Calculations on a sheet of In4Te2SeS (Cm) (2 layers) with HSE yield a computed E$_{g}$^dir of 1.405 eV.
Calculations on the (100) surface plane of Si$_{3}$CGe$_{2}$ (I$\bar{4}$m2) (5.4 Å thick) with PET-OMat-S (machine-learned potential) (remark: doubtful: the cell's symmetry or starting geometry may have kept it from a lower structure) yield a surface formation energy of 1.00 J/m2.
With GGA-PBE, we obtain for RuNiGe$_{2}$ (Pmn2$_{1}$) a minimum optical phonon frequency ω$_{min}$ at the Γ point (imaginary modes negative) of 89.82 cm-1.
Calculations on AuInSn (Amm2) with LDA yield a computed band gap of 0.00 eV.
Calculations on the (001) surface plane of pyrite-type nickel diarsenide (Pa$\bar{3}$) (8.7 Å thick) with r²SCAN yield a work function of 4.98 eV.
With GGA-PBEsol, we obtain for ZnAl$_{3}$C$_{3}$ (R3m) a minimum optical phonon frequency ω$_{min}$ at the Γ point (imaginary modes negative) of 112.9 cm-1.
Calculations on a sheet of SnGeSeTe (Pm) (2-layer stack) with LDA (remark: doubtful) yield an energy of cleavage of 0.47 J/m2.
Calculations on Zr incorporated on the Ta sublattice in TiTaCo$_{6}$ (P4/mmm) (1 in every 4 substituted) with PET-OMAD-S (machine-learned potential) yield a ΔE$_{sub}$ of 0.48 eV.
Calculations on SiGeCO2 (C2221) with PBE+D3(BJ) yield a static relative permittivity of 7.9.
With LDA, we obtain for P substituting for C (site 4 of 4) in TiSi3C4 (P3m1) (1 in 16) a ΔE$_{sub}$ of 0.57 eV.
With revPBE, we obtain for Se incorporated on the S sublattice in B1 lanthanum monosulfide (x_Se = 3.7%) a DOS near E$_{F}$ (about ±0.4 eV) of 0.514 states/eV per atom.
Calculations on the (11$\bar{2}$0) surface plane of rhombohedral germanium selenide (7.8 Å thick) with HSE06@PBE yield an electron affinity (EA) of 3.95 eV. As measured, GeSe (Pnma) has an electron affinity of 4.27 eV (ionisation energy less the band gap).
Calculations on In$_{2}$Al$_{2}$As$_{3}$P (Fmm2) with HSE03 yield a computed maximum bandgap in the neighbourhood of the Fermi energy of 1.528 eV and a computed HOMO-LUMO gap of 1.528 eV.
With GGA-PBE, we obtain for ScVGe4 (F222) a volume of 16.5 Å3/atom.
Calculations on RuIr (R$\bar{3}$m) with r²SCAN yield a DOS near E$_{F}$ (about ±0.4 eV) of 0.889 states/eV per atom.
With GGA-PBEsol, we obtain for the (111) surface of L12 Fe3Pt (Pm-3m) (4.2 Å film) a DOS near E$_{F}$ (about ±0.2 eV) of 1.279 states/eV per atom and a highest spin magnetic moment among all atomic sites of 2.778 μB.
With LAK, we obtain for LuVSe$_{4}$ (I4$_{1}$/amd) (remark: doubtful: it includes the strain energy of another functional's geometry) a ΔE$_{f}$ of -1.01 eV/atom.
With GGA-PBE, we obtain for C incorporated on the N sublattice in a sheet of boron nitride (1 in every 16 substituted) a cell length a of 2.525 Å, a vertical height h between the lowest and highest atoms of 0.000 Å, a mean distance between the dopant and its 3 nearest neighbours of 1.514 Å and a ΔA$_{atom}$/A$_{atom}$ of 0.980 %.
With r²SCAN, we obtain for YTi2Ga4 (I4/mmm) a DOS near E$_{F}$ (about ±0.2 eV) of 0.658 states/eV per atom.
With GGA-PBEsol, we obtain for hexagonal molybdenum disilicide a cell length a of 4.580 Å, a cell parameter along the c axis of 6.574 Å, a volumetric mass density of 6.346 g cm⁻³, a mean nearest-neighbour (NN) spacing of 2.554 Å and a minimum distance between any two atoms of 2.549 Å. When MoSi2 (P6222) is measured, a = 4.605 Å (CrSi2 type (C40), high-temperature) and the density is 6.32 g/cm³ (β, CrSi2 type).
With PET-OMat-S (machine-learned potential), we obtain for W incorporated on the Nb sublattice in ordered Ta$_{0.5}$Nb$_{0.5}$C (R$\bar{3}$m) (1 in every 7 substituted) a ΔE$_{sub}$ of 1.56 eV.
Calculations on the (010) surface plane of Li$_{3}$AlGa$_{2}$S$_{3}$Se$_{3}$ (Cm) (16.5 Å thick) with r²SCAN yield an ionization potential (IP) of 5.70 eV.
With vdW-DF, we obtain for the (001) surface plane of periclase (magnesium oxide) (8.5 Å thick) an ionization potential (IP) of 5.17 eV. Experiment gives MgO (Fm-3m) an ionisation energy of 6.7 eV (MIES).
With MEAM (force field), we obtain for the (001) surface plane of B1 titanium carbide (10.7 Å thick) a surface formation energy of 2.97 J/m2. When TiC (Fm-3m) is measured, the mean surface energy is 1.19 J/m² (face).